Calculated properties

## (112̄0) NaBiS₂ surface (R3̄m), 16.1 Å thick film
DFT (r2SCAN) results
valence band maximum below the vacuum level: 4.96 eV

## ZrSiC2 (P3m1), (11-20) surface, 8.2 Å film
DFT (r2SCAN) results
remark: doubtful: the cells may differ in a second way, such as a distortion that only some of them made, so their differences needn't come from the stated change
valence band maximum below the vacuum level: 3.56 eV

## MgGeSi₂O₆ (R3), free-standing 2D crystal, 1 layer thick
DFT (LDA) results
remark: doubtful
valence band maximum below the vacuum level: 4.76 eV

## (101̄0) B4 MgSe surface, 14.6 Å thick film
DFT (LDA) results
valence band maximum below the vacuum level: 6.45 eV

## (112̄0) Cs₂O surface (R3̄m), 8.5 Å thick film
DFT-PBE results
valence band maximum below the vacuum level: 2.03 eV

## ScN, slab model of the (001) surface, roughly 14 Å in thickness, outermost Sc sites occupied by In
WC results
valence band maximum below the vacuum level: 4.11 eV

## (112̄0) ordered Ga₀.₅In₀.₅Sb surface (P3m1), 8.8 Å thick film
DFT-PBE results
valence band maximum below the vacuum level: 4.74 eV

## (101̄0) wurtzite ZnO surface (P6₃mc), 8.5 Å thick film
DFT-PBE results
valence band maximum below the vacuum level: 5.82 eV
experimental value: ionisation energy 8 eV ((10-10) face)